Simulation summary

Q: What does DFT (PBEsol) give for AlBP2 (R3m, no. 160) (+1.6% uniaxial strain parallel to [0001])?
A: The GH is 72.46 GPa, the aggregate Young's modulus Y (VRH) is 176.2 GPa, the elastic constant C11 is 198.1 GPa, the elastic constant C12 is 45.98 GPa and the elastic constant C13 is 45.02 GPa.

Task: estimate the PET-OMAD-S (machine-learned potential) result for Li4ZnCd3As4 (P-43m, no. 215).
Answer: GH 32.76 GPa, aggregate Young's modulus Y (VRH) 81.14 GPa, largest normal-mode wavenumber at the simulation cell's Brillouin-zone center 321.0 cm-1, enthalpy of mixing ΔH_mix from the F-43m end members LiZnAs and LiCdAs 4.042 meV atom⁻¹, ν_VRH 0.238 and vL (polycrystal) 4.275 km s⁻¹

Task: estimate the DFT-LDA result for NaCl-type NaI.
Answer: GH 10.71 GPa, aggregate Young's modulus Y (VRH) 27.43 GPa, elastic constant C11 44.62 GPa, elastic constant C12 8.95 GPa and elastic constant C44 7.51 GPa
Measurements on NaI (Fm-3m) find a shear modulus of 8.5 GPa (cubic, polycrystal, 293 K), a Young's modulus of 22 GPa, a C11 of 30.07 GPa (300 K), a C12 of 9.12 GPa (300 K) and a C44 of 7.37 GPa (single crystal, 293 K, ultrasonic).

Q: What does DFT-LDA give for AlH3 (R-3c, no. 167) (external pressure of 3 GPa)?
A: The GH is 56.45 GPa, the aggregate Young's modulus Y (VRH) is 127.0 GPa, the elastic constant C11 is 118.9 GPa, the elastic constant C12 is 4.53 GPa and the elastic constant C13 is 30.73 GPa.

Task: estimate the DFT (PBEsol) result for A15 V3Si (remark: doubtful).
Answer: GH 41.98 GPa, aggregate Young's modulus Y (VRH) 118.0 GPa, ν_VRH 0.406, vL (polycrystal) 6.659 km s⁻¹, aggregate shear-wave velocity VS 2.651 km s⁻¹ and θD from elastic constants 384.6 K
In the lab, it shows a Young's modulus of 213 GPa (ultrasonic), a Poisson's ratio of 0.298, a longitudinal speed of sound of 7.12 km/s (by ultrasound), a transverse speed of sound of 3.819 km/s (ultrasonic) and a Debye temperature of 530 K.

Task: estimate the DFT (PBEsol) result for Ga3AlP4 (P-4m2, no. 115).
Answer: GH 51.18 GPa, aggregate Young's modulus Y (VRH) 128.0 GPa, elastic constant C11 163.1 GPa, elastic constant C12 31.63 GPa and elastic constant C13 61.63 GPa

Q: What does DFT (PBE) give for BaB6 (Pm-3m)?
A: The GH is 130.2 GPa, the aggregate Young's modulus Y (VRH) is 300.5 GPa, the elastic constant C11 is 381.5 GPa, the elastic constant C12 is 26.49 GPa, the elastic constant C44 is 105.6 GPa and the ν_VRH is 0.154.
As measured, it has a Young's modulus of 385.4 GPa (293 K).

Task: estimate the DFT (PBEsol) result for In2PN (P-4m2, no. 115).
Answer: GH 35.27 GPa, aggregate Young's modulus Y (VRH) 93.79 GPa, elastic constant C11 151.9 GPa, elastic constant C12 50.81 GPa, elastic constant C13 75.68 GPa and elastic constant C33 118.0 GPa